DFT results

compound & symmetry & case & functional & remark & volume [Å³ per atom] & experimental value \\
\hline
RbLi2Sb & R3m & - & WC & - & 32.2 & - \\
Si$_{3}$O$_{4}$ & Pbam, #55 & - & AM05 & - & 10.1 & - \\
Mn$_{2}$SrSb$_{2}$ & P-3m1, #164 & - & PET-OMat-S (machine-learned potential) & not the ground state; doubtful: it relaxed to a cell whose proportions differ from the given one's by over 8% & 28.9 & - \\
Al$_{3}$NP$_{2}$ & P3m1, #156 & pressure: 10 GPa & SCAN+rVV10 & - & 15.5 & - \\
SnIn$_{2}$ZnN$_{4}$ & Pmm2, #25 & - & GGA-PBEsol & - & 14.5 & - \\
Pd2Se2IBr3 & Pm & - & rVV10 & - & 26.2 & - \\
fluorite-type Sn$_{2}$Pt & - & (110) in-plane biaxial strain of +1.2% & GGA-PBEsol & - & 22.7 & unstrained Sn2Pt (Fm-3m): volume 22.19 Å³/atom (diffraction) \\
In$_{2}$AgSbTe$_{2}$ & I-4m2, #119 & - & rev-vdW-DF2 & - & 35.7 & - \\
ordered Ta$_{1.5}$Nb$_{2.5}$Au & Amm2, #38 & - & HSE & - & 17.7 & - \\
ZnCaO$_{2}$ & R-3m, #166 & - & HSE & - & 16.3 & - \\
IrCoNbSi$_{2}$ & I-4m2, #119 & - & GGA-PBEsol & - & 13.7 & - \\
ZnMg$_{5}$O$_{6}$ & P-6m2, #187 & - & r²SCAN & - & 11.0 & - \\
PdPtSc$_{2}$ & P4/mmm, #123 & - & HSE & - & 17.9 & - \\
CdBaF$_{4}$ & Cmcm, #63 & - & GGA-PBEsol & - & 18.0 & - \\
MnFe2 & Cmcm & - & GGA-PBEsol & - & 10.0 & - \\
Cd3Ag & Cmmm & - & GGA-PBEsol & - & 19.2 & - \\